Q: What does MS1 give for InBP2 in Pmc2_1?
A: The cell volume per atom is 17.8 Å^3/atom.

Task: estimate the MACE-MPA-0 (machine-learned potential) result for FeCoNi4 in Pmm2.
Answer: cell volume per atom 11.1 Å^3/atom

Task: estimate the HSE06+D3(BJ) result for ordered Hf0.2Ti0.8S0.8Se1.2 in P3m1 (-1.2% axial strain in the [1-100] direction).
Answer: cell volume per atom 19.8 Å^3/atom

Q: What does hybrid DFT (HSE06) give for ditantalum pentoxide in Pmmn (under an applied pressure of 5 GPa)?
A: The cell volume per atom is 13.5 Å^3/atom.
Experiment gives Ta2O5 (Pmmm) at ambient pressure a volume of 12.73 Å³/atom (diffraction).

Task: estimate the DFT (PBEsol) result for rock-salt germanium(II) selenide.
Answer: cell volume per atom 21.5 Å^3/atom
In the lab, GeSe (Pnma) shows a volume of 22.91 Å³/atom (diffraction).

Q: What does OFR2 give for BaPdSi3 (barium palladium silicide) in I4mm?
A: The cell volume per atom is 19.6 Å^3/atom.

Task: estimate the optPBE-vdW result for In2S2Te in I4_1md.
Answer: cell volume per atom 32.7 Å^3/atom

Q: What does DFT (PBEsol) give for intermetallic BaLaCu4 in P6/mmm?
A: The cell volume per atom is 21.6 Å^3/atom.

Q: What does PET-MAD-S 1.6 (machine-learned potential) give for InAl2N3 (indium aluminum nitride) in Imm2?
A: The cell volume per atom is 11.9 Å^3/atom.

Q: What does r2SCAN+SOC give for Lu2OSeF2 in R-3m?
A: The cell volume per atom is 14.7 Å^3/atom.

Q: What does DFT (r2SCAN) give for 2H-germanium (+3% axial strain in the [1-100] direction)?
A: The cell volume per atom is 23.2 Å^3/atom.
As measured, unstrained Ge (Fd-3m) has a volume of 22.64 Å³/atom (298 K, diffraction).

Q: What does PET-MAD-S 1.6 (machine-learned potential) give for ZnSb2 (zinc antimonide) in Immm?
A: The cell volume per atom is 24.5 Å^3/atom.

Q: What does HISS+SOC give for InGa2B2As5 in R3m (under an applied pressure of 6 GPa)?
A: The cell volume per atom is 18.6 Å^3/atom.

Q: What does PET-OMat-S+D3(BJ) (machine-learned potential) give for Al3AsSb2 in I-4m2 (+1.5% uniaxial strain along [001])?
A: The cell volume per atom is 27.0 Å^3/atom.

Q: What does SCAN+rVV10 give for intermetallic Sc2ZnAl3 in R-3m?
A: The cell volume per atom is 17.4 Å^3/atom.

Task: estimate the DFT-LDA result for Cu4TiTe4 (copper titanium telluride) in I-42m (+1.5% axial strain in the [110] direction).
Answer: cell volume per atom 22.9 Å^3/atom

Q: What does AM05 give for CaSn2 in Fd-3m?
A: The cell volume per atom is 28.5 Å^3/atom.

Q: What does SevenNet-l3i5 (machine-learned potential) give for intermetallic VPd2Ni in P4/mmm?
A: The cell volume per atom is 14.1 Å^3/atom.

Task: estimate the DFT (PBEsol) result for ordered Al1.5Ga0.5SbBi in Fmm2 (-3% axial strain in the [010] direction).
Answer: cell volume per atom 30.0 Å^3/atom

Q: What does SevenNet-l3i5 (machine-learned potential) give for TaV2C2 (tantalum vanadium carbide) in Immm?
A: The cell volume per atom is 11.5 Å^3/atom.

Task: estimate the SevenNet-l3i5+D3(BJ) (machine-learned potential) result for InFBrI in R3m.
Answer: cell volume per atom 25.3 Å^3/atom

Task: estimate the rVV10 result for TaPd2 in Immm (-2.25% uniaxial strain along [001]).
Answer: cell volume per atom 16.2 Å^3/atom
In the lab, unstrained TaPd2 (Immm) shows a volume of 15.36 Å³/atom (diffraction).

Task: estimate the hybrid DFT (HSE06) result for TeSe2 in P4_12_12.
Answer: cell volume per atom 31.8 Å^3/atom

Task: estimate the DFT (PBEsol) result for HfPtSn2S8 in C2/m.
Answer: cell volume per atom 22.2 Å^3/atom

Q: What does AM05 give for LaZrAg2Sb2 (lanthanum zirconium silver antimonide) in P-3m1?
A: The cell volume per atom is 22.9 Å^3/atom.

Q: What does DFT (r2SCAN) give for Ag3SO4F in P-43m (under an applied pressure of 8 GPa)?
A: The cell volume per atom is 12.7 Å^3/atom.

Q: What does PET-MAD-S 1.6 (machine-learned potential) give for LaAgCuZn3 in P-6m2?
A: The cell volume per atom is 17.8 Å^3/atom.

Task: estimate the hybrid DFT (HSE06) result for ordered Ta0.75Nb0.25AsO in P1.
Answer: cell volume per atom 15.4 Å^3/atom

Q: What does DFT (r2SCAN) give for ordered Ga0.8Al0.2P0.8Sb0.2 in Imm2 (ε_biax = -3% in the (001) plane)?
A: The cell volume per atom is 21.1 Å^3/atom.

Q: What does PET-OMAD-S (machine-learned potential) give for kesterite-type Ag2ZnGeSe4?
A: The cell volume per atom is 24.2 Å^3/atom.

Q: What does PET-OMAD-S (machine-learned potential) give for CaCu4P2 (calcium copper phosphide) in R-3m (ε_biax = +1% in the (0001) plane)?
A: The cell volume per atom is 14.5 Å^3/atom.

Task: estimate the DFT (r2SCAN) result for intermetallic Cu10CoNi in I4/mmm.
Answer: cell volume per atom 11.4 Å^3/atom